Computed values

Calculations on Sc-doped layered hexagonal GaN (16.7% of cation sites, layers held flat) (εxx = εyy = -2% referred to the wurtzite phase's (0001) plane, one SQS realization, Ga40Sc8N48) with LDA (remark: not checked against measurements) yield a unit-cell parameter a of 3.144 angstrom and a lattice parameter c of 5.253 angstrom.
With r2SCAN+rVV10, we obtain for layered hexagonal (held flat) AlN with Ca on 18.8% of the cation sites and compensating vacancies on 6.25% of the N sites (stress-free, one quasi-random Al39Ca9N45 cell) (remark: not checked against measurements) a unit-cell parameter a of 3.381 angstrom and a lattice parameter c of 4.380 angstrom.
Calculations on Sm-doped polar orthorhombic ZrO2 (Pca2₁) with Sm on 18.8% of cation sites and charge-compensating vacancies on 4.69% of O sites (zero external stress, random alloy modelled by one Zr26Sm6O61 SQS) with HSE (remark: not checked against measurements; the polar phase is strongly distorted) yield a unit-cell parameter a of 5.276 angstrom, a unit-cell parameter b of 5.155 angstrom and a lattice parameter c of 5.184 angstrom.
Calculations on polar orthorhombic ZrO2 (space group 29) with a cation-site Ce fraction of 6.25% ((111) film, equibiaxial strain -2%, one SQS realization, cell contents Zr30Ce2O64) with r²SCAN (remark: not checked against measurements) yield a unit-cell parameter a of 5.253 angstrom, a unit-cell parameter b of 5.068 angstrom and a lattice parameter c of 5.101 angstrom.
With HSE06 (as a correction to r2SCAN forces), we obtain for boron nitride (F-43m, no. 216) an a-axis lattice constant of 3.597 angstrom. In the lab, it shows a = 3.618 Å (zincblende).
Calculations on Ag5Ba (P6/mmm, no. 191) with r²SCAN yield an a-axis lattice constant of 5.8593 angstrom and a c of 4.5797 angstrom. When it is measured, a = 5.803, c = 4.612 Å (diffraction).
Calculations on zb-AlN:O (12.5% of anion sites) with compensating cation vacancies (4.17% of cation sites) (σ = 0, Al46N42O6 supercell) with r²SCAN (remark: not checked against measurements) yield a unit-cell parameter a of 4.363 angstrom.
Calculations on YPd (Cmcm) (axes a < c < b) with r²SCAN yield an a-axis lattice constant of 3.732 angstrom, a b-axis lattice constant of 10.485 angstrom and a c of 4.561 angstrom.
With r²SCAN, we obtain for YIr3 (R-3m) a hexagonal lattice constant a of 5.275 angstrom and a lattice parameter c (hexagonal setting) of 26.210 angstrom.
Calculations on HfOsSi (P-62m, no. 189) with r²SCAN (remark: the lattice has imaginary phonons at 295 K in one or more functionals) yield an a-axis lattice constant of 6.6002 angstrom and a c of 3.7196 angstrom.
With LDA, we obtain for a SrTiO3–CaZrO3 perovskite superlattice with (001) orientation (1 and 1 cation planes in turn, stress-free, space group Pc, pseudocubic axes a ≤ b) (remark: not checked against measurements) a cell parameter a of 3.920 angstrom, a b lattice parameter of 3.920 angstrom, a c of 3.916 angstrom, a volume per f.u. of 60.17 Å^3, a mean interoctahedral B–X–B bond angle of 154.0 deg and a maximum deviation of the cell angles from 90° of 0.6 deg.
With HSE, we obtain for Ca/Sn co-substituted wurtzite AlN with cation-site fractions of 4.17% Ca and 4.17% Sn (zero external stress, random alloy modelled by one Al44Ca2Sn2N48 SQS) (remark: not checked against measurements) a unit-cell parameter a of 3.148 angstrom and a lattice parameter c of 5.025 angstrom.